LaGdO3 in P3m1
functional: MACE-MPA-0 (machine-learned potential)
minimum optical phonon frequency ω<sub>min</sub> at the Γ point (imaginary modes negative): 90.14 1/cm

BaPbHf<sub>2</sub>O<sub>6</sub> in #38
functional: MACE-MPA-0 (machine-learned potential)
minimum optical phonon frequency ω<sub>min</sub> at the Γ point (imaginary modes negative): -28.21 1/cm

GaAl2N3 in P3m1, +1.5% shear strain between [11-20] and [1-100]
functional: GGA-PBEsol
minimum optical phonon frequency ω<sub>min</sub> at the Γ point (imaginary modes negative): 143.9 1/cm
average high-frequency dielectric constant: 4.986
n<sub>∞</sub> (orientational average): 2.233
lab value: GaAl2N3 (alloy, P63mc): refractive index = 2.211 (film, along c, prism coupling at 632.8 nm)

ZnLa<sub>2</sub>O<sub>4</sub> in #139
functional: GGA-PBEsol
minimum optical phonon frequency ω<sub>min</sub> at the Γ point (imaginary modes negative): -35.41 1/cm
average high-frequency dielectric constant: 5.246
n<sub>∞</sub> (orientational average): 2.290
refractive index difference n<sub>e</sub> − n<sub>o</sub>: 0.150

cubic perovskite RbZnF<sub>3</sub> in #221, (111) in-plane biaxial strain of +1.5%
functional: GGA-PBE
minimum optical phonon frequency ω<sub>min</sub> at the Γ point (imaginary modes negative): 103.3 1/cm
average high-frequency dielectric constant: 2.498
n<sub>∞</sub> (orientational average): 1.580
refractive index difference n<sub>e</sub> − n<sub>o</sub>: -0.004
lab value: unstrained RbZnF3 (Pm-3m): refractive index = 1.508 (powder, at 589 nm, grain immersion)

In<sub>2</sub>Ga<sub>2</sub>SSe<sub>3</sub> in #156, (0001) in-plane biaxial strain of +3%
functional: PBE+D3(BJ)
minimum optical phonon frequency ω<sub>min</sub> at the Γ point (imaginary modes negative): 19.09 1/cm

HgTe in #216, under uniaxial strain of +1.6% in the [110] direction, other dimensions fixed
functional: MACE-MPA-0 (machine-learned potential)
minimum optical phonon frequency ω<sub>min</sub> at the Γ point (imaginary modes negative): 91.38 1/cm

AgO in #131, (001) in-plane biaxial strain of +1.5%, no out-of-plane cell relaxation
functional: PET-OMat-S (machine-learned potential)
minimum optical phonon frequency ω<sub>min</sub> at the Γ point (imaginary modes negative): 108.0 1/cm

NbMo in Cmmm, -3% biaxial strain in the (001) plane, other dimensions held
functional: MACE-MPA-0 (machine-learned potential)
minimum optical phonon frequency ω<sub>min</sub> at the Γ point (imaginary modes negative): 190.5 1/cm

HfN in #194
functional: GGA-PBE
minimum optical phonon frequency ω<sub>min</sub> at the Γ point (imaginary modes negative): 124.1 1/cm

TiSnS<sub>4</sub> in #164
functional: PBE+D3(BJ)
minimum optical phonon frequency ω<sub>min</sub> at the Γ point (imaginary modes negative): 32.21 1/cm

HfZrS4 in P-4m2
functional: GGA-PBEsol
minimum optical phonon frequency ω<sub>min</sub> at the Γ point (imaginary modes negative): -62.24 1/cm

InGaSeTe in #187, +2.4% uniaxial strain parallel to [11-20]
functional: PBE+D3(BJ)
minimum optical phonon frequency ω<sub>min</sub> at the Γ point (imaginary modes negative): 17.30 1/cm

Ruddlesden-Popper Sr2SnO4 in I4/mmm, +2.4% biaxial strain in the (100) plane, other dimensions held
functional: rigid-ion Morse (force field)
minimum optical phonon frequency ω<sub>min</sub> at the Γ point (imaginary modes negative): 78.44 1/cm

Pb<sub>4</sub>AlGa<sub>3</sub>Si<sub>4</sub>H<sub>4</sub> in #156
functional: GGA-PBEsol
minimum optical phonon frequency ω<sub>min</sub> at the Γ point (imaginary modes negative): -33.02 1/cm

PtPd<sub>3</sub>Si<sub>4</sub> in #6
functional: PET-OMat-S (machine-learned potential)
minimum optical phonon frequency ω<sub>min</sub> at the Γ point (imaginary modes negative): 61.61 1/cm

Ta<sub>3</sub>WHfC<sub>5</sub> in #44
functional: PET-MAD-S 1.6 (machine-learned potential)
minimum optical phonon frequency ω<sub>min</sub> at the Γ point (imaginary modes negative): -47.45 1/cm

ScYN<sub>2</sub> in #123
functional: LDA
minimum optical phonon frequency ω<sub>min</sub> at the Γ point (imaginary modes negative): -141.6 1/cm

ordered Ge<sub>0.5</sub>Si<sub>0.5</sub>O<sub>2</sub> in #65, -1.2% uniaxial strain parallel to [001]
functional: GGA-PBEsol
minimum optical phonon frequency ω<sub>min</sub> at the Γ point (imaginary modes negative): 177.2 1/cm
average high-frequency dielectric constant: 3.853

PbSn3S8 in Cmmm
functional: SevenNet-0 (machine-learned potential)
minimum optical phonon frequency ω<sub>min</sub> at the Γ point (imaginary modes negative): -56.38 1/cm

ordered CoGe<sub>1.75</sub>Si<sub>0.25</sub> in #5
functional: PET-OMat-S (machine-learned potential)
minimum optical phonon frequency ω<sub>min</sub> at the Γ point (imaginary modes negative): 110.2 1/cm

GdPtHgAg in #216
functional: PET-OMat-S (machine-learned potential)
minimum optical phonon frequency ω<sub>min</sub> at the Γ point (imaginary modes negative): 50.37 1/cm

In4Ga2P5As in Pm
functional: PET-OMAD-S (machine-learned potential)
minimum optical phonon frequency ω<sub>min</sub> at the Γ point (imaginary modes negative): 46.08 1/cm

wurtzite GaN
functional: GGA-PBEsol
minimum optical phonon frequency ω<sub>min</sub> at the Γ point (imaginary modes negative): 136.6 1/cm
average high-frequency dielectric constant: 5.909
n<sub>∞</sub> (orientational average): 2.431
lab value: electronic permittivity = 5.35 (wurtzite, high-frequency), refractive index = 2.3 (wurtzite, at 1550 nm)

K<sub>2</sub>CaC<sub>2</sub>O<sub>6</sub> in #166, (10-10) in-plane biaxial strain of -3%
functional: GGA-PBEsol
minimum optical phonon frequency ω<sub>min</sub> at the Γ point (imaginary modes negative): 58.71 1/cm
average high-frequency dielectric constant: 2.667
n<sub>∞</sub> (orientational average): 1.633
lab value: unstrained K2CaC2O6 (R-3m): refractive index = 1.605 (at 589 nm, in the basal plane)

MgAl<sub>7</sub> in #166
functional: PET-MAD-S 1.6 (machine-learned potential)
minimum optical phonon frequency ω<sub>min</sub> at the Γ point (imaginary modes negative): 63.42 1/cm

TaNbAsN in #7
functional: PET-OMat-S (machine-learned potential)
minimum optical phonon frequency ω<sub>min</sub> at the Γ point (imaginary modes negative): 111.2 1/cm

BaSrNb<sub>2</sub>O<sub>6</sub> in #123
functional: LDA
minimum optical phonon frequency ω<sub>min</sub> at the Γ point (imaginary modes negative): 88.54 1/cm

cubic Laves phase HfNi<sub>2</sub>
functional: GGA-PBEsol
minimum optical phonon frequency ω<sub>min</sub> at the Γ point (imaginary modes negative): 88.04 1/cm

AuAlS<sub>2</sub> in #164
functional: MACE-MPA-0 (machine-learned potential)
minimum optical phonon frequency ω<sub>min</sub> at the Γ point (imaginary modes negative): -85.67 1/cm

ordered Si<sub>0.5</sub>Ge<sub>0.5</sub> in #44, (100) in-plane biaxial strain of -2.25%
functional: GGA-PBEsol
minimum optical phonon frequency ω<sub>min</sub> at the Γ point (imaginary modes negative): 91.85 1/cm

ordered Si<sub>0.5</sub>Sn<sub>0.5</sub> in #156
functional: GFN1-xTB (tight binding)
minimum optical phonon frequency ω<sub>min</sub> at the Γ point (imaginary modes negative): 27.69 1/cm